DFT results

La1 N1 O2 Ti1 [Pmma] by HSE06 → computed smallest direct gap 1.801 eV
cubic sodium selenoantimonate, (001) biaxial strain, ε = +1% by GLLB-SC → computed smallest direct gap 2.069 eV
Cd3 S1 Se1 Te1 [P3m1], +3% biaxial strain parallel to (0001), zero out-of-plane strain by r2SCAN → computed smallest direct gap 0.447 eV
C3 N8 Sn3 [P-6], under 10 GPa by PBE → computed smallest direct gap 0.393 eV
Al1 As3 Ga1 In1 [Pmm2], +1.5% uniaxial deformation along [001], cell otherwise fixed by PBE0 → computed smallest direct gap 1.872 eV
yttrium oxyorthogermanate [C2/c] by HSE06@PBE → computed smallest direct gap 5.912 eV
t-zirconium oxide, uniaxial strain ε = +1.5% along [001] by r2SCAN → computed smallest direct gap 4.799 eV; vs experimental value: ZrO2 (tetragonal, P42/nmc): smallest direct gap = 5.87 eV (film, nanostructure, 5 nm layers in Al2O3 nanolaminate, Al2O3 absorption subtracted, optical transmission and reflection)
bismuth telluride chloride [P63mc] by HSE06@PBE → computed smallest direct gap 1.716 eV; vs experimental value: band gap = 0.77 eV (an absorption edge that doping may raise slightly, at 5 K, by infrared transmission, on thin flakes)
yttrium tantalate [P-4m2] by r2SCAN → computed smallest direct gap 3.207 eV; vs experimental value: YTaO4 (C2/c): band gap = 5.0 eV (transmittance)
Ge5 N8 Si1 [R-3m] by RPBE → computed smallest direct gap 2.317 eV
Al1 Ga1 La2 O6 [R-3], under 15 GPa by r2SCAN → computed smallest direct gap 4.871 eV
F4 Sc1 Tl1 [P4/mmm], uniaxial strain ε = +3% along [001] by GW (G₀W₀@LDA) → computed smallest direct gap 7.341 eV
GaP [R-3m] by HSE06+D3(BJ) → computed smallest direct gap 1.915 eV; vs experimental value: GaP (F-43m): smallest direct gap = 2.9 eV (0 K)
Al1 Ga1 In4 N6 [Cm], -3.6% uniaxial deformation along [100], cell otherwise fixed by r²SCAN+D3(BJ) → computed smallest direct gap 1.027 eV
MgZnAl4Se8 [F-43m] by PBE → computed smallest direct gap 1.569 eV
ScCuSTe [Pmm2], -3% uniaxial strain along [001] by HSE06 (remark: doubtful: the gap is so narrow that the bands may be crossed or inverted) → computed smallest direct gap 0.474 eV